PdTeI2 in P21/m was studied in PBEsol+DMFT, where its largest paramagnetic-state d-shell local moment at long times equals 0.000 Bohr magnetons, its largest unscreened (instantaneous) d-shell local moment equals 0.713 Bohr magnetons and its quasiparticle mass enhancement equals 1.012.

ullmannite-type BiIrS was studied in r2SCAN, where its volume equals 19.7 A^3/atom.

Within HSE06, cubic PtRu in No. 221 is found to have a DOS within ~0.2 eV of EF of 0.823 states/eV per atom and a mean magnitude of the group velocity on the Fermi surface of 6.689 10⁵ m/s.

cubic CuPt6Mg in No. 225 was studied in HSE06, where its minimum optical phonon frequency ω_min at the Γ point (imaginary modes negative) equals 81.39 cm-1.

tetragonal SnRh2V in No. 139 was studied in AM05, where its DOS within ~0.4 eV of EF equals 0.913 states/eV per atom, its near-EF spin polarization equals 53.52 % and its largest on-site spin moment equals 1.169 Bohr magnetons.

Within PBEsol, trigonal K2FrF3 in No. 164 (+1.2% uniaxial strain along [0001]) is found to have an E_strain of 0.294 meV atom⁻¹ and a uniaxial stress (tension positive) of 0.372 GPa.

Within MS-PBEl, Sb3AlNAs3 in Cm is found to have a volume of 25.0 A^3/atom.

In experiments on unstrained CuCsC2 (P42/mmc), the highest zone-centre phonon is 1945 cm⁻¹ (powder, Raman). Within SG4, tetragonal CuCsC2 in No. 123 (on the lattice of RbCuC2) (remark: without LO-TO splitting) is found to have a highest Γ-point phonon frequency of 1962 cm-1.

Within PBEsol, RhNiHg2 in P4/mmm (on the lattice of RhNiZn2) (remark: without LO-TO splitting) is found to have a highest Γ-point phonon frequency of 333 cm-1.

Within SG4, Mg9InGa2 in P4/mmm is found to have a formation energy of -0.09 eV/atom.

Experiment gives unstrained Ag (cubic close-packed, Fm-3m) a density of 10.5 g/cm³. Within r2SCAN, hcp Ag (-2% biaxial strain in the (11-20) plane) is found to have a mass density of 10.49 g/cm³, a ⟨dNN⟩ of 2.863 Å, a smallest first-neighbour distance of silver of 2.863 Å, a d_max from Ag to its first coordination shell of 2.967 Å and an εzz (z normal to the (11-20) plane) of 2.812 %.

AlNb4 in I4/m (on the lattice of AlW4) was studied in PBEsol, where its DOS within ~0.2 eV of EF equals 0.984 states/eV per atom.